CuScCl4 in I-4 was studied in r²SCAN+D3(BJ)+SOC (remark: doubtful), where its hole mass (harmonic mean over directions) equals 5.717 m_e.
Within HSE12s, Ti2MoAl5 in Pmmm is found to have a calculated band gap of 0.0 eV.
Within r2SCAN, Au5Al3 in Cmmm, orthorhombic is found to have a formation energy of -0.2 eV per atom.
Within M06-SX, Al4P3Sb in I-42m, tetragonal (in the unit cell of Ga4P3Sb) is found to have a calculated band gap of 1.7 eV.
Within LDA, K2Na2GeO4 in C2/m, monoclinic (remark: doubtful) is found to have a hole mass (harmonic mean over directions) of 0.999 m_e.
LaCoH6 in R-3m, rhombohedral was studied in PBEsol (remark: doubtful), where its hole mass (harmonic mean over directions) equals 3.313 m_e.
Within PBEsol, Cu2InAlTe4 in I-42m, tetragonal (remark: without LO-TO splitting) is found to have a highest zone-center phonon frequency of 325 cm⁻¹.
In2GaAl2Sb5 in Imm2, orthorhombic was studied in LDA, where its formation energy equals -0.1 eV per atom.
Within r2SCAN, Li2Be2PAs in P-6m2 is found to have a mean electron effective mass of 0.31 electron masses.
PbHgTe2 in Pmn21, orthorhombic (1 GPa) was studied in r²SCAN+SOC, where its calculated smallest direct gap equals 0.642 eV.
Within mBEEF, VHf2WC4 in Pmmm, orthorhombic is found to have a density of states within about 0.2 eV of the Fermi level of 0.417 states/eV per atom.
Mg5CdTe2SSe3 in Pmm2 was studied in PET-OMat-S (machine-learned potential), where its volume equals 23 Å³ per atom.
Y6P3TeS2 in C2/m, monoclinic (+3.38% [100]/[010] shear strain) was studied in LDA, where its density of states within about 0.4 eV of the Fermi level equals 0.319 states/eV per atom, its energy relative to the unstrained cell equals 5.029 meV/atom and its shear stress equals 2.157 GPa.
KTO (KTaO3) in R-3, rhombohedral was studied in LDA, where its calculated smallest direct gap equals 4.715 eV. As measured, KTaO3 (Pm-3m) has a smallest direct gap of 4.35 eV (single crystal, spectroscopic ellipsometry).
Hf5Co in P4/mmm, tetragonal was studied in r2SCAN, where its lowest optical phonon at the zone centre (negative if imaginary) equals 48.16 cm⁻¹.
La2Mn2O3Te2 in Immm, orthorhombic was studied in M06-2X, where its calculated band gap equals 5.0 eV.
WMoIrCo in Pmmm, orthorhombic (+1.2% (001) biaxial strain) was studied in PBEsol (remark: without LO-TO splitting), where its highest zone-center phonon frequency equals 219 cm⁻¹.
AsSeBr in P3m1 was studied in r²SCAN+D3(BJ) (remark: without LO-TO splitting), where its highest zone-center phonon frequency equals 265 cm⁻¹.
TaVSi2Sb2 in P4mm was studied in PBEsol+DMFT, where its calculated band gap equals 0.0 eV.
Within PBEsol, CdSnZn2Te4 in I-4 is found to have a volume of 33 Å³ per atom.
Within MACE-MPA-0 (machine-learned potential), Mn3Rh in Pm-3m, cubic is found to have a lowest optical phonon at the zone centre (negative if imaginary) of 120.8 cm⁻¹.
Within PBEsol, A15 Cr3Ge ((001) plane strained biaxially by -3%, remaining dimensions unchanged) is found to have a lowest optical phonon at the zone centre (negative if imaginary) of 168.1 cm⁻¹.
Within PBEsol, TiFeCoGa in F-43m, cubic (in the unit cell of TiFeCoAl) is found to have a density of states within about 0.2 eV of the Fermi level of 0.194 states/eV per atom, a mean Fermi velocity of 2.333 10⁵ m/s and a largest spin moment on one atom of 0.000 μB.
Within PBEsol, Pt6CdAg3 in Pm, monoclinic ((010) plane strained biaxially by +2.25%, remaining dimensions unchanged) is found to have a lowest optical phonon at the zone centre (negative if imaginary) of 31.14 cm⁻¹.
HfZnNiAl in F-43m was studied in HSE06 (remark: doubtful: it includes the strain energy of another functional's geometry), where its formation energy equals -0.4 eV per atom.
Within r2SCAN, V6Sn2O in Fm-3m is found to have a density of 7.439 g/cm³, a mean distance to the nearest neighbour of 2.228 Å, a lattice constant a of 7.933 Å and a mean distance from the V site to its first shell of neighbours of 2.063 Å.
Y2ScCu3 in P4/mmm was studied in PET-OMAD-S (machine-learned potential), where its lowest optical phonon at the zone centre (negative if imaginary) equals 76.41 cm⁻¹.
Within PBEsol, SrPd2SiAs in I4mm, tetragonal is found to have a resistivity times mean free path, ρλ (in the basal plane) of 17.50 10⁻¹⁶ Ω m², a resistivity times mean free path, ρλ (along c) of 10.20 10⁻¹⁶ Ω m², a Poisson's ratio (Hill average) of 0.313, a longitudinal speed of sound in a polycrystal of 4.721 km/s, a transverse speed of sound in a polycrystal of 2.465 km/s and an elastic Debye temperature of 310.3 K.
Within HSE03+SOC, CaZrIr in P4/nmm, tetragonal is found to have a density of states within about 0.2 eV of the Fermi level of 0.945 states/eV per atom.
Within r2SCAN, AlGeTe2 in R-3m, rhombohedral (in the unit cell of InGeTe2) is found to have a density of states within about 0.2 eV of the Fermi level of 0.379 states/eV per atom and a mean Fermi velocity of 7.519 10⁵ m/s.
MgPd2Zn3 in P6/mmm, hexagonal was studied in HSE06 (remark: without LO-TO splitting), where its highest zone-center phonon frequency equals 278 cm⁻¹.
Within LDA, gallium(II) sulfide (GaS) in R-3m, rhombohedral (+2.25% [11-20]/[0001] shear strain) is found to have a calculated smallest direct gap of 1.414 eV. In experiments on GaS (3-layer polytype, R-3m), the band gap is 2.55 eV (film, room-temperature photoluminescence).